DFT results

MoS₂ (molybdenum disulfide), freestanding sheet, under an in-plane biaxial strain of +0.5%
functional: hybrid DFT (HSE06)
remark: doubtful: the step to a band edge, which was taken from another method's bands, may not hold here
calculated VBM–CBM gap: 0.00 eV

monoclinic hafnium oxide
functional: hybrid DFT (HSE06)
calculated VBM–CBM gap: 5.69 eV
experiment: band gap = 5.8 eV (monoclinic)

CdZnNb2S7 in C2, -1.5% biaxial strain in the (001) plane
functional: PBE0@PBE
calculated VBM–CBM gap: 2.28 eV

monoclinic Mg₂GeSiO₆ in Cc, applied [100]–[010] shear of +1.5%
functional: HSEsol
calculated VBM–CBM gap: 5.36 eV

Cl in Cmce
functional: PBEsol+D3(BJ)
calculated VBM–CBM gap: 0.00 eV

rhombohedral ScZnInO₄ in R3m, (0001)-plane biaxial strain: +1.5%
functional: TPSS
calculated VBM–CBM gap: 1.91 eV

SrCaHfZrO6 in F-43m, at 12 GPa
functional: HSE06@PBE
calculated VBM–CBM gap: 5.50 eV

orthorhombic ordered W₀.₇₅Mo₀.₂₅O₃ in Pmm2, ε_biax = +2.25% in the (001) plane, all other strains zero
functional: HSE06@PBE
calculated VBM–CBM gap: 1.90 eV

Ba3SrO2I4 in Cm, -1.2% uniaxial strain along [010]
functional: HSE06@PBE
calculated VBM–CBM gap: 4.37 eV

trigonal CaZn₂P₂ in P3̄m1, (0001)-plane biaxial strain: -2%
functional: PBEsol0
calculated VBM–CBM gap: 2.11 eV

monoclinic CaBaHfZrO₆ in Pm
functional: TPSS
calculated VBM–CBM gap: 3.74 eV

famatinite-type Ga₀.₇₅Al₀.₂₅As, +1% axial strain in the [100] direction
functional: HSE06@PBE
calculated VBM–CBM gap: 1.43 eV
experiment: Ga0.75Al0.25As (alloy, F-43m): band gap = 1.81 eV (film, 300 K, direct, reflectivity)

1T-hafnium disulfide
functional: DFT (LDA)
calculated VBM–CBM gap: 0.61 eV
experiment: band gap = 1.96 eV (n-type)

Li2HfWO6 in R3
functional: HSE06@PBE
calculated VBM–CBM gap: 4.87 eV

orthorhombic YNiC₂ in Amm2, (001)-plane biaxial strain: -3%
functional: LAK
calculated VBM–CBM gap: 0.00 eV

orthorhombic ordered TiSe₀.₅S₀.₅ in Imm2, (100)-plane biaxial strain: -0.75%
functional: DFT (LDA)
calculated VBM–CBM gap: 0.00 eV

monoclinic In₄HfGeSi₂O₁₄ in Cm
functional: hybrid DFT (HSE06)
calculated VBM–CBM gap: 4.23 eV

ScAlGa2N4 in Pm, +3.6% shear strain between [001] and [100]
functional: GW (G0W0 from PBE)
calculated VBM–CBM gap: 3.82 eV

tetragonal Li₂NiH₄ in I4/mmm, constrained to the Li₂PdH₄ lattice
functional: GW (G0W0 from PBE)
calculated VBM–CBM gap: 1.55 eV

cubic ZrSiO₄ (zirconium silicate) in F4̄3m
functional: hybrid DFT (HSE06)
calculated VBM–CBM gap: 6.42 eV
experiment: ZrSiO4 (I41/amd): band gap = 7.1 eV (estimate from synchrotron-excited luminescence spectra)

HfSnO4 in P-4m2
functional: DFT-PBE
calculated VBM–CBM gap: 1.97 eV

Al3GaN4 in Pm-3m, at 6 GPa
functional: HSE06@PBE
calculated VBM–CBM gap: 3.38 eV
experiment: Al3GaN4 (alloy, P63mc): band gap = 5.2 eV (film, doped, 295 K, photoluminescence)

rosiaite (lead metaantimonate)
functional: HSE06@PBE
calculated VBM–CBM gap: 3.26 eV
experiment: optical gap = 3.54 eV (taking the edge as indirect, at an unstated temperature, by diffuse reflectance, on a powder)

monoclinic Au₁₀InBi in C2
functional: DFT (r2SCAN)
calculated VBM–CBM gap: 0.00 eV

tetragonal ScGaAl₂N₄ in P4̄2m, (001)-plane biaxial strain: +1.6%
functional: B3LYP
calculated VBM–CBM gap: 4.73 eV

trigonal HfTa₃Nb₂N₆ in P3m1, constrained to the HfZr₃Nb₂N₆ lattice
functional: DFT-PBE
calculated VBM–CBM gap: 0.00 eV

Zr4C3N in Pm-3m
functional: DFT-PBEsol
calculated VBM–CBM gap: 0.00 eV

monoclinic Ga₅AlN₆ in Cm, (001)-plane biaxial strain: -3.6%
functional: WC
calculated VBM–CBM gap: 2.45 eV

cubic Sr₃CdF₈ in Pm3̄m
functional: PBE+D3
calculated VBM–CBM gap: 4.86 eV

orthorhombic Zr₅HfN₆ in Pmmm
functional: DFT-PBEsol
calculated VBM–CBM gap: 0.00 eV

cubic barium titanate
functional: DFT-PBE
calculated VBM–CBM gap: 1.77 eV
experiment: band gap = 3.41 eV (thermal gap from high-temperature equilibrium conductivity (above 600 C), conductivity minimum vs PO2)

Mg3Zn2O5 in I4/mmm, at 5 GPa
functional: PBE+D3
calculated VBM–CBM gap: 2.28 eV